First-principles data

r2SCAN run on Ni5Zn (space group No. 155) finished: net moment = 0.5 μB per atom
HSE06 run on In2Ni3Co (space group No. 8) finished: net moment = 0.5 μB per atom
N12 run on CoAu5 (space group Cmmm) (remark: not the ground state) finished: net moment = 0.3 μB per atom
HSE06 run on Sr3Fe2O5 (space group Cmmm) finished: net moment = 0.8 μB per atom
r2SCAN run on Pt2VTa5 (space group No. 115) finished: net moment = 0.1 μB per atom
GAM run on Ba3CoNb2O9 (barium cobalt niobate) (space group No. 164), +4.5% shear deformation between [0001] and [11-20] finished: net moment = 0.2 μB per atom [measured: unstrained Ba3CoNb2O9 (P-3m1): saturation moment per atom 0.14 μB (powder, in a saturating field, 0.64 K, high-field VSM)]
HSE06 run on Pt4Pd4Fe (space group No. 12), same cell size and shape as FePd4Ni4 finished: net moment = 0.6 μB per atom
OFR2 run on PtFeBa2O6 (space group No. 225), +1.6% (110) biaxial strain finished: net moment = 0.6 μB per atom
MS0 run on CoCu2Pb2O2S2 (space group No. 139) (remark: doubtful: the cells may be in different spin or electronic states, so their differences needn't come from the stated change) finished: net moment = 0.2 μB per atom
PBEsol run on Fe2C (diiron carbide) (space group No. 140) finished: net moment = 1.1 μB per atom [measured: Fe2C (ε): saturation moment per atom 1.15 μB]
r2SCAN run on Mn4ZrHf (space group No. 216), UUDD spin arrangement finished: net moment = 0.0 μB per atom
r2SCAN-L run on TiKCs2F6 (space group No. 225) finished: net moment = 0.1 μB per atom